compound  symmetry  system  theory  result  experiment
Sc₆Mg₂C  Fm3̄m  B dopant on a C site, site fraction 1/4  HSE06  density of states within about 0.4 eV of the Fermi level 0.682 states/eV per atom  -
Sn₇Y₃  Cmmm  -  LDA  density of states within about 0.4 eV of the Fermi level 0.410 states/eV per atom  -
NbSi3C4  Pm  Ge substituting for C (site 1 of 8), 1 in 16  HSE06  density of states within about 0.4 eV of the Fermi level 0.131 states/eV per atom  -
L12 Cu3Al  Pm-3m  -  vdW-DF3-opt2  density of states within about 0.4 eV of the Fermi level 0.298 states/eV per atom  -
PtCu2Ni4  P-1  -  N12  density of states within about 0.4 eV of the Fermi level 1.378 states/eV per atom; spin polarisation near the Fermi level -34.67 %; largest spin moment on one atom 0.422 μB  -
B1 ZrN  -  Ag dopant on a Zr site, site fraction 1/27  PBEsol  density of states within about 0.4 eV of the Fermi level 0.290 states/eV per atom  -
Y₈CSe₃S₄  R3̄m  -  PBEsol  density of states within about 0.4 eV of the Fermi level 0.340 states/eV per atom  -
NbSn4S6Se4  P3m1  P substituting for Se (site 3 of 4), 1 in 12  r2SCAN+D3(BJ)  density of states within about 0.4 eV of the Fermi level 0.257 states/eV per atom  -
Y₅Si₃  P6₃/mcm  Ga dopant on a Si site, site fraction 1/12  r2SCAN+SOC  density of states within about 0.4 eV of the Fermi level 0.565 states/eV per atom  -
AgGa7  Fm-3m  neutral Ag vacancy, 32-atom cell  PBEsol  density of states within about 0.4 eV of the Fermi level 0.403 states/eV per atom  -
gamma′-AlNi₃  -  -  WC  density of states within about 0.4 eV of the Fermi level 0.940 states/eV per atom; spin polarisation near the Fermi level -24.66 %; largest spin moment on one atom 0.259 μB  ordered moment = 0.075 μB (cubic Cu3Au type (L1_2), for Ni, magnetisation)
Si₄CGe₃  Pmm2  -  PBEsol+D3  density of states within about 0.4 eV of the Fermi level 0.098 states/eV per atom  -
SnPt₂Sb₃  Pm  neutral Pt monovacancy (next to 5 Sb and 1 Sn), supercell size: 24 atoms  LDA  density of states within about 0.4 eV of the Fermi level 0.391 states/eV per atom  -
Ag₃La₅  P4/mmm  Hf dopant on a La site (next to 8 Ag and 6 La), site fraction 1/20  r²SCAN  density of states within about 0.4 eV of the Fermi level 1.131 states/eV per atom  -
BaSr4Zn  P4/mmm  Ga substituting for Zn, 1 in 4  PBEsol  density of states within about 0.4 eV of the Fermi level 1.207 states/eV per atom  -
In₂Zr₈C₃N₃  P3̄m1  -  r²SCAN  density of states within about 0.4 eV of the Fermi level 0.253 states/eV per atom  -
InNi₉Sb₂  P4/mmm  -  r2SCAN+SOC  density of states within about 0.4 eV of the Fermi level 0.649 states/eV per atom  -
Mg5Pt6Al  Immm  -  HSE06  density of states within about 0.4 eV of the Fermi level 0.187 states/eV per atom  -
W₈LaC₉  R3m  two solute atoms near each other  r²SCAN  density of states within about 0.4 eV of the Fermi level 0.286 states/eV per atom; interaction energy of the pair (negative for attraction) -3.444 eV  -
Zr₃Hf₄C₃N₄  Cm  B dopant on a C site (site 2 of 3), site fraction 1/9  r²SCAN  density of states within about 0.4 eV of the Fermi level 0.229 states/eV per atom  -
SiC  Cm  P dopant on a Si site (site 7 of 7), 7.14% P-doped  HSE06  density of states within about 0.4 eV of the Fermi level 0.089 states/eV per atom  -
Ti5NbC3N3  P3m1  O substituting for N (site 3 of 3), 1 in 12  r²SCAN  density of states within about 0.4 eV of the Fermi level 0.327 states/eV per atom  -
Sn₃Ti₂Se₁₀  P1̄  I dopant on a Se site (site 2 of 5), site fraction 1/20  HSE06+D3(BJ)  density of states within about 0.4 eV of the Fermi level 0.122 states/eV per atom  -
Ga₃NiSc₃Ge₂  P31m  Pb dopant on a Ge site, site fraction 1/6  LDA  density of states within about 0.4 eV of the Fermi level 0.498 states/eV per atom  -
Ba3Rh4Sn4  I-42m  Ga substituting for Sn, 1 in 12  r²SCAN  density of states within about 0.4 eV of the Fermi level 0.548 states/eV per atom  -
MgY3O  C2/m  -  PBEsol  density of states within about 0.4 eV of the Fermi level 0.738 states/eV per atom  -
Pt₃Ba₂  C2/c  -  rev-vdW-DF2  density of states within about 0.4 eV of the Fermi level 0.398 states/eV per atom  -
ZrNb3C3  R3m  Hf substituting for Zr, 1 in 4  HSE12s  density of states within about 0.4 eV of the Fermi level 0.459 states/eV per atom  -
CuGeAsTe  R3m  neutral Ge monovacancy, supercell size: 28 atoms  PBEsol  density of states within about 0.4 eV of the Fermi level 0.359 states/eV per atom  -
MoW₄O₁₂  I4/mmm  -  r²SCAN  density of states within about 0.4 eV of the Fermi level 0.327 states/eV per atom; spin polarisation near the Fermi level 5.93 %; largest spin moment on one atom 1.338 μB  -
Mg₅Si₃  I4/mcm  Pb dopant on a Mg site (5-fold site), site fraction 1/40  HISS  density of states within about 0.4 eV of the Fermi level 0.249 states/eV per atom  -
Ni₄MnY  F4̄3m  Sr dopant on an Y site, site fraction 1/4  optB88-vdW  density of states within about 0.4 eV of the Fermi level 0.875 states/eV per atom; spin polarisation near the Fermi level -34.96 %; net spin moment of the cell 22.09 μB; largest spin moment on one atom 4.032 μB  -